Simulation summary

Cu1 F1 S1 Sr1 (space group P4/nmm, no. 129), (1 0 0)-oriented surface, 13.6 Å thick by HISS -> calculated direct gap Eg,dir 3.091 eV [lab value: bulk Cu1 F1 S1 Sr1 (P4/nmm): band gap = 3.1 eV]
post-perovskite MgGeO₃ by DFT-PBEsol -> volume per atom 9.2 Å3/atom [lab value: MgGeO3 (C2/c): volume = 10.88 Å³/atom (293 K, diffraction)]
ordered GaSe₀.₆₂₅S₀.₃₇₅ (space group P3m1, no. 156), tin incorporated on the gallium sublattice (site 2 of 8), substitution level 1/24 by r²SCAN+rVV10 (remark: doubtful) -> total spin magnetic moment of the cell 0.250 μ_B, highest spin moment of any atom 0.043 μ_B
Rh3 Sc1 Y2, (010)-oriented film, t_film ≈ 14 Å, surface ∥ parent {110}_cubic by hybrid DFT (HSE06) -> calculated VBM–CBM gap 0.00 eV
CaTl2O4 (space group Cmcm), Mg substituting for Ca, 1 in 6 by MACE-MPA-0 (machine-learned potential) -> substitution energy E_sub 1.70 eV
ordered Si₀.₅Ge₀.₅ (space group Pnnm, no. 58), arsenic incorporated on the germanium sublattice, substitution level 1/16 by DFT-PBEsol -> calculated widest DOS gap near the Fermi level EF 0.343 eV, calculated gap between the highest occupied and lowest unoccupied levels 0.000 eV [lab value: Si0.5Ge0.5 (alloy, amorphous): optical gap = 1.45 eV (film, hydrogenated a-Si,Ge:H, about 50 at.% Ge, glow discharge, Tauc plot)]
ordered Hf₀.₅Zr₀.₅Se₁.₅Te₀.₅ (space group P-3m1, no. 164), neutral hafnium vacancy, 36-atom host supercell by r²SCAN+D3(BJ) -> average displacement of first-nearest-neighbor atoms away from the defect site -0.070 Å, maximum atomic displacement in the host lattice 0.215 Å
Cr2 V1 W1 (space group Fm-3m, no. 225), neutral vanadium vacancy, 32-atom host supercell by DFT (r2SCAN) -> average displacement of first-nearest-neighbor atoms away from the defect site -0.007 Å, maximum atomic displacement in the host lattice 0.021 Å
NbMo3C2N2 (space group P-6m2), neutral N vacancy, 32-atom cell, from the pure elements by PET-OMAD-S (machine-learned potential) -> defect formation enthalpy ΔHf 2.75 eV
Ti3GeO8 (space group P2), neutral O vacancy (site 2 of 4), 24-atom cell, from the pure elements by hybrid DFT (HSE06) -> defect formation enthalpy ΔHf 5.07 eV
C1 Mo3 N1 Ta1 (space group Imm2, no. 44), (1 0 0)-oriented surface, 8.5 Å thick by MS-PBEl -> work function φ 3.89 eV
As2 Ge1 Te4 (space group R-3m, no. 166), iron incorporated on the germanium sublattice, 14.3% Fe doping by r²SCAN+rVV10 -> lattice parameter a 4.086 Å, lattice constant c 40.13 Å, average distance from the dopant site to its 6 nearest neighbors 2.819 Å, relative variation of the volume per atom -0.360 %
ordered Ba₂AsCl₀.₅I₀.₅ (space group P2/m, no. 10), neutral native arsenic interstitial, 32-atom host supercell by DFT (LDA) -> total spin magnetic moment of the cell 1 μ_B, highest spin moment of any atom 0.161 μ_B
Ti5TaRu6 (space group Immm) by hybrid DFT (HSE06) (remark: doubtful: the average over energy may be far from the value at the Fermi level itself, and can even change the other way) -> DOS near EF (about ±0.4 eV) 0.225 states/eV per atom
H1 Se2 V1 (space group R3m, no. 160), two-dimensional (2D) nanosheet, 5 ML by rVV10 (remark: doubtful) -> EA 4.63 eV
ordered LaNi₂In₀.₅Ga₁.₅ (space group P-4m2, no. 115), neutral lanthanum on the gallium site (4-fold site), 30 atoms per supercell, pure elements as reference by rev-vdW-DF2 (remark: doubtful: it includes the strain energy of another functional's geometry) -> defect formation enthalpy ΔHf 1.29 eV
CaLa5 (space group P4/mmm), (110) surface, 10.3 Å film by DFT (r2SCAN) -> DOS near EF (about ±0.2 eV) 1.682 states/eV per atom
B2 RhZn, (1 1 0)-oriented surface, 10.5 Å thick by DFT (r2SCAN) -> nearest-neighbor distance averaged over all atoms 2.564 Å, separation of the film's two opposite outermost atomic planes 8.527 Å, smallest interatomic separation 2.536 Å
ordered In₀.₈Ga₀.₂As (space group Cm, no. 8), neutral indium vacancy (site 4 of 4), 30 atoms per supercell, pure elements as reference by MS1 (remark: doubtful: it includes the strain energy of another functional's geometry) -> defect formation enthalpy ΔHf 3.37 eV
Ti2V11 (space group R-3m) by vdW-DF3-opt1 -> DOS near EF (about ±0.4 eV) 1.311 states/eV per atom
K1 P1 Zn1, (11-20)-oriented film, around 8 angstroms thick, outermost potassium swapped out for cesium by DFT-PBEsol -> nearest-neighbor distance averaged over all atoms 2.566 Å, distance between the outermost atomic planes 7.547 Å, shortest interatomic distance between a substituted site and the remainder of the film 3.448 Å
Ba1 F6 Os1 (space group R-3, no. 148), (11-20)-oriented surface, 11.2 Å thick by r²SCAN+D3(BJ)-ATM -> magnetization M 0.25 Bohr magnetons per atom
Yb2OS2 (space group P21/c), (010) surface, 10.0 Å film by r²SCAN+D4 (remark: doubtful: it includes the strain energy of another functional's geometry) -> surface energy γ 1.40 J/m2
Cd2 Hg1 S1 Se2 (space group P3m1, no. 156) by PET-OMat-S (machine-learned potential) -> volume per atom 28.9 Å3/atom
As2 Ba1 Ca1 Cd1 (space group Cmc2₁, no. 36) by hybrid DFT (HSE06) -> calculated VBM–CBM gap 1.35 eV
Al1 P1 Se3 (space group R3, no. 146) by vdW-DF3-opt2 -> calculated VBM–CBM gap 0.53 eV
Cl6 Mn2 Pb1 (space group P-31m, no. 162), (11-20)-oriented surface, 9.7 Å thick by hybrid DFT (HSE06) -> E_vac − E_VBM 7.36 eV
La2 Mo1 O6 (space group I4₁/acd, no. 142), platinum incorporated on the molybdenum sublattice, substitution level 1/4 by r²SCAN+rVV10 -> total spin magnetic moment of the cell 2 μ_B, highest spin moment of any atom 0.570 μ_B
Pb3 Se1 Sn3 Te5 (space group P2/m, no. 10), (1 1 0)-oriented surface, 11.6 Å thick by DFT (LDA) -> EA 4.38 eV
Ti2RuB2 (space group P4/mbm), (100) surface, 8.7 Å film by hybrid DFT (HSE06) -> DOS near EF (about ±0.2 eV) 0.477 states/eV per atom
Fe4 Si2 Y1 (space group P4₂/mnm, no. 136), (1 0 0)-oriented surface, 3.5 Å thick by hybrid DFT (HSE06) (remark: doubtful: it includes the strain energy of another functional's geometry) -> surface energy γ 1.95 J/m2
Br1 O2 Sr1 Tl1 (space group P2₁/m, no. 11), (0 0 1)-oriented surface, 16.4 Å thick by DFT-PBEsol -> E_vac − E_VBM 5.28 eV